[r2SCAN+rVV10] Bi3ScS6 (R-3), (11-20) surface: ionization potential = 5.62 eV
[r2SCAN] ThNH (R-3m), (0001) surface: ionization potential = 4.32 eV
[r2SCAN] Eu6TeO12 (R-3), (0001) surface: ionization potential = 5.41 eV
[PBEsol] Zr₂ON₂(11-1) (C2/c, No. 15): ionization potential = 4.27 eV
[r2SCAN+rVV10] Zn₂GeTe₄(101) (I-42m, No. 121): ionization potential = 5.39 eV
[r2SCAN] Ga₂SiO₅(010) (Pnma, No. 62): ionization potential = 8.19 eV
[r2SCAN] Ge₂SiN₄(10-10) (R-3, No. 148): ionization potential = 5.42 eV
[r2SCAN] lead-tin yellow type I (SnPb₂O₄) (P4₂/mbc, No. 135), (111) facet: ionization potential = 5.50 eV
[r2SCAN] WTl₂O₆(013) (P2/c, No. 13): ionization potential = 7.21 eV
[r2SCAN+rVV10] Ga₂InNa₃O₆(131) (C2/m, No. 12): ionization potential = 5.29 eV
[r2SCAN] Sr2ThO4 (Pbam), (010) surface: ionization potential = 4.20 eV
[r2SCAN] TaThN₃(130) (Cmcm, No. 63): ionization potential = 3.46 eV
[r2SCAN+rVV10] ordered Cs₀.₅Rb₀.₅Al₃O₂N₂(010) (C222, No. 21): ionization potential = 1.25 eV
[r2SCAN] AgHF₂(001) (P4/mbm, No. 127): ionization potential = 6.95 eV
[r2SCAN] K₂TiO₄(201) (C2/c, No. 15): ionization potential = 4.61 eV
[r2SCAN] TaHfN₃(110) (Pnma, No. 62): ionization potential = 6.05 eV
[r2SCAN+rVV10] ordered K₀.₅Na₀.₅Li₂Sb(0001) (R-3m, No. 166): ionization potential = 1.59 eV
[r2SCAN] Th₃Ba₂Na₃F₁₈(211) (Im-3m, No. 229): ionization potential = 3.06 eV
[r2SCAN+rVV10] GaS(20-1) (C2/m, No. 12): ionization potential = 6.09 eV [experiment: GaS (P63/mmc): ionisation energy 6.5 eV (ultraviolet photoemission in ultrahigh vacuum)]
[r2SCAN+rVV10] HgBa₂Se₂(001) (P4/nmm, No. 129): ionization potential = 5.01 eV
[r2SCAN+rVV10] PbCdI4 (P21/c), (011) surface: ionization potential = 6.43 eV
[r2SCAN] CrAuO₂(01-12) (R-3m, No. 166): ionization potential = 4.66 eV
[r2SCAN+rVV10] 2H delafossite AlAuO₂(10-10): ionization potential = 4.77 eV
[r2SCAN] YAuO2 (R-3m), (01-12) surface: ionization potential = 5.31 eV
[r2SCAN+rVV10] CuHgTeI (Pmma), (001) surface: ionization potential = 5.34 eV
[r2SCAN] MnMoO4 (Cmcm), (011) surface: ionization potential = 5.96 eV
[r2SCAN] SnPbCa₂Si₂O₁₀(100) (P2₁/c, No. 14): ionization potential = 6.84 eV
[r2SCAN] WCuCsTe₄(100) (I-4, No. 82): ionization potential = 4.82 eV
[r2SCAN+U+rVV10] CuGeO₃(001) (P2₁/m, No. 11): ionization potential = 7.29 eV
[r2SCAN+rVV10] Al₅As₃SeS₂(010) (Pmc2₁, No. 26): ionization potential = 6.22 eV
[r2SCAN] SrGe(100) (P2₁/c, No. 14): ionization potential = 2.31 eV
[r2SCAN] NaTe2 (I4/mcm), (211) surface: ionization potential = 4.65 eV